First-principles data

Q: What does r²SCAN+rVV10 give for C12H12N4 (P21/c)?
A: The calculated band-gap energy is 2.54 eV.

Q: What does HSE06 give for Tl4Sm3ErS8 (R-3m) (remark: 4f levels left out)?
A: The calculated band-gap energy is 2.12 eV.

Task: estimate the HSE06 result for SiBr2F10 (P21/c).
Answer: calculated band-gap energy 5.03 eV

Q: What does r2SCAN give for ZrRhIn (Pnma)?
A: The calculated band-gap energy is 0.00 eV.

Q: What does GW (G0W0 from HSE06) give for Sn2Te5 (C2/m)?
A: The calculated band-gap energy is 0.46 eV.

Q: What does r2SCAN give for Mg5PdZn4 (P4/mmm)?
A: The calculated band-gap energy is 0.00 eV.

Q: What does r2SCAN give for K3HoSi3O9 (Pmn21) (remark: 4f levels left out)?
A: The calculated band-gap energy is 4.54 eV.

As measured, HfS2 (1T octahedral layered, P-3m1) has a band gap of 1.96 eV.
Q: What does GW (G0W0 from r²SCAN) give for HfS2 (P63/mmc)?
A: The calculated band-gap energy is 2.27 eV.

Q: What does r²SCAN+rVV10 give for CaAg3Cl6 (P-1)?
A: The calculated band-gap energy is 0.15 eV.

Task: estimate the HSE06 result for InRuF6 (R-3).
Answer: calculated band-gap energy 2.76 eV

Task: estimate the HSE06 result for YAg3F7 (Cm).
Answer: calculated band-gap energy 0.00 eV

Task: estimate the HSE06 result for WO2F (Pc).
Answer: calculated band-gap energy 0.29 eV

Task: estimate the r²SCAN+U result for InGeMoO6 (P42nm).
Answer: calculated band-gap energy 1.97 eV

Task: estimate the HSE06 result for Hg3Ta2(SO4)F10 (Fdd2).
Answer: calculated band-gap energy 3.65 eV

Task: estimate the HSE06 result for KCr2Se4 (P2/m).
Answer: calculated band-gap energy 0.00 eV

Q: What does HSE06 give for Rb2NaZrCl6 (Fm-3m)?
A: The calculated band-gap energy is 1.43 eV.